## Ga2Ru [Fddd, orthorhombic], at 4.5 GPa
HSE results
unit cell dimension a: 4.685 angstrom
cell parameter along the b axis: 8.085 angstrom
lattice parameter c: 8.631 angstrom
crystal density: 9.773 g/cc
nearest-neighbor distance averaged over all atoms: 2.540 angstrom
shortest Ru nearest-neighbour distance: 2.540 angstrom
experiment: Ga2Ru (orthorhombic TiSi2 type, Fddd): a = 8.19, c = 8.712 Å (ceramic, powder XRD, on the paper's own axes)

## YCo2Si2 [I4/mmm], on the lattice of CaCo2Si2
PET-OMat-S (machine-learned potential) results
frequency of the lowest Γ-point optical mode (negative values denote imaginary frequencies): 163.6 1/cm

## InYO3 [Pnma, orthorhombic]
r²SCAN results
maximum first-shell bond length around oxygen: 2.313 angstrom

## ordered Sc0.5Al0.25Ga0.25N [C2/m, monoclinic], -1.2% biaxial strain in the (001) plane
HSE results
calculated energy band gap: 2.27 eV

## AlMn [P4/mmm, tetragonal], at 10 GPa
BEEF-vdW results
remark: without LO-TO splitting
top zone-centre optical mode: 376 1/cm

## Mn4CP [I422, tetragonal]
GGA-PBEsol results
cell volume per atom: 9.4 Å^3/atom

## ZnRuBa2O6 [Fm-3m, cubic], -2% uniaxial strain along [111]
HSE results
remark: not the ground state
cell volume per atom: 12.9 Å^3/atom

## Mo4RuNb [Cmmm, orthorhombic]
HSE results
calculated energy band gap: 0.00 eV

## CV2 [P-3m1, trigonal]
r²SCAN results
phonon-limited in-plane resistivity ρ_ab at 300 K: 24.73 μΩ·cm
300 K lattice-scattering resistivity along c: 20.37 μΩ·cm
total EPC strength λ: 0.171
electron mean free path λ (300 K): 11.00 nm

## HfZrCo4 [F-43m]
r²SCAN results
crystal density: 10.59 g/cc
nearest-neighbor distance averaged over all atoms: 2.544 angstrom
unit cell dimension a: 6.820 angstrom
mean Co-site bond distance (CN = 6): 2.411 angstrom

## Ca3BAsO3 [P63/mmc]
MACE-MPA-0+D3(BJ) (machine-learned potential) results
frequency of the lowest Γ-point optical mode (negative values denote imaginary frequencies): 77.15 1/cm

## VGaRu2 [P4/mmm]
r2SCAN-L results
cell volume per atom: 13.5 Å^3/atom

## CoNb2 [I4/mcm, tetragonal], +3% biaxial strain in the (110) plane
r2SCAN+rVV10 results
density of states N(E) averaged over approximately E_F ± 0.2 eV: 0.828 states/eV per atom
E_strain: 18.13 meV per atom
mean biaxial stress (tension positive): 6.058 GPa

## CuCo2Ta3 [P-3m1, trigonal]
r²SCAN results
remark: without LO-TO splitting
top zone-centre optical mode: 240 1/cm

## LiNa2SbSe4 [I-4, tetragonal], on the lattice of Na2LiPSe4
r²SCAN results
remark: without LO-TO splitting
top zone-centre optical mode: 417 1/cm

## ordered GaSb0.75P0.25 [P-43m, cubic], -3% uniaxial strain along [111]
r²SCAN results
remark: doubtful: the gap is so narrow that the bands may be crossed or inverted
calculated smallest direct gap: 0.392 eV